{"compound": "CrMo2W", "space_group": "F-43m, No. 216", "system": "-0.75% biaxial strain in the (001) plane", "method": "sX-LDA", "calculated Eg [eV]": 0.0}
{"compound": "BiPS", "space_group": "P1, No. 1", "method": "LAK", "remark": "doubtful: the cells may differ in a second way, such as a distortion that only some of them made, so their differences needn't come from the stated change", "calculated Eg [eV]": 0.9}
{"compound": "ZrTe2", "space_group": "C2/m, No. 12", "method": "MGGAC", "remark": "doubtful: the gap is so narrow that the bands may be crossed or inverted", "calculated Eg [eV]": 0.1}
{"compound": "Mg2SSe", "space_group": "R-3m, No. 166", "method": "hybrid DFT (HSE06)", "calculated Eg [eV]": 2.9}
{"compound": "Zn2LiNaCs2Se4", "space_group": "C222, No. 21", "method": "vdW-DF2", "calculated Eg [eV]": 1.3}
{"compound": "CaHe2TiF6", "space_group": "Fm-3m, No. 225", "system": "on the lattice of CaHe2ZrF6", "method": "DD-RSH-CAM", "calculated Eg [eV]": 12.0}
{"compound": "zinc-blende AlAs", "system": "-1.5% uniaxial strain along [110]", "method": "RS-DDH", "calculated Eg [eV]": 2.0, "measured": "unstrained AlAs (F-43m): band gap 2.16 eV"}
{"compound": "ramsdellite TiO2", "system": "at 10 GPa", "method": "HISS", "calculated Eg [eV]": 5.1, "measured": "TiO2 (TiO2(B)): band gap 3.0 eV (n-type)"}
{"compound": "IrBa2O4", "space_group": "I4/mmm, No. 139", "method": "DFT-LDA", "calculated Eg [eV]": 0.0, "measured": "IrBa2O4 (I4/mmm): band gap 0.11 eV (film, 295 K, optical absorption edge)"}
{"compound": "Sc3In3Al2N8", "space_group": "P2/m", "system": "-3% uniaxial strain along [010], other dimensions held", "method": "DFT (r2SCAN)", "calculated Eg [eV]": 2.3}
{"compound": "hexagonal GeSb4Te7", "space_group": "P-3m1", "system": "+2.4% uniaxial strain along [1-100], other dimensions held", "method": "hybrid DFT (HSE06)", "calculated Eg [eV]": 0.5, "measured": "GeSb4Te7 (amorphous): optical gap 0.5 eV (film, optical transmission)"}
{"compound": "Ti3Mo3AgAl", "space_group": "R3", "method": "hybrid DFT (HSE06)", "calculated Eg [eV]": 0.0}
{"compound": "CaBa4Se5", "space_group": "R-3m, No. 166", "method": "PBEsol+D3(BJ)", "calculated Eg [eV]": 1.7}
{"compound": "In2Al4AsP3Sb2", "space_group": "C2", "method": "LMBJ", "calculated Eg [eV]": 1.0}
{"compound": "Pt4Al3GaGe4", "space_group": "P-43m", "method": "DFT (r2SCAN)", "calculated Eg [eV]": 0.0}
{"compound": "Pt4Mo", "space_group": "I4/m, No. 87", "method": "hybrid DFT (HSE06)", "calculated Eg [eV]": 0.0}